We ran Stillinger-Weber (force field) on wurtzite ZnSe (under biaxial strain of +3% in the (0001) plane) (remark: without LO-TO splitting) and found that its highest phonon wavenumber at q = 0 (without LO–TO splitting) is 327 cm-1. When unstrained ZnSe (zinc blende, F-43m) is measured, the highest zone-centre phonon is 205 cm⁻¹ (powder, 300 K, Raman scattering).
We ran DFT-PBEsol on ordered CuGa0.5Al0.5Se2 in I-4, no. 82 (+1.5% uniaxial strain parallel to [100]) and found that its unit cell dimension c is 10.99 angstrom, its density is 5.208 g cm⁻³, its average nearest-neighbour interatomic distance is 2.401 angstrom, its shortest bond length from Cu to its first coordination sphere is 2.392 angstrom, its longest Cu–neighbour distance in the first coordination sphere is 2.394 angstrom and its ⟨ε_⊥⟩ is -0.566 %.
We ran DFT (LDA) on Hg3Bi2S2Cl8 in C2/m, no. 12 and found that its formation energy from the elements is -1.1 eV atom⁻¹.
When Ru4GeSi3 in R3 is calculated with HSEsol (remark: doubtful: the step to a band edge, which was taken from another method's bands, may not hold here), the calculated band gap is 0.6 eV.
We ran DFT-PBE on CeNO4 in Cmcm, no. 63 (-3% uniaxial strain parallel to [100]) and found that its longest N–neighbour distance in the first coordination sphere is 1.299 angstrom and its ⟨ε_⊥⟩ is 0.987 %.
When ZnGa2S4 in P-42m, no. 111 is calculated with PET-OMAD-S+D3(BJ) (machine-learned potential), the relative energy E_rel (reference: I-4 structure) is 4.22 meV/atom.
When FePtNi in P3m1, no. 156 (fixed FeCoNi cell) is calculated with SCAN, the electronic density of states near the Fermi level (within about 0.2 eV) is 0.591 states/eV per atom, the average Fermi velocity is 5.340 10⁵ m/s, the spin polarization near the Fermi level is -56.77 % and the highest spin magnetic moment among all atomic sites is 2.768 Bohr magnetons.
When Pt4Au3 in R3m, no. 160 (+2% uniaxial strain parallel to [0001]) is calculated with PET-OMat-S (machine-learned potential), the E(ε) − E(0) is 2.591 meV/atom and the uniaxial stress (+ tensile, − compressive) is 2.568 GPa.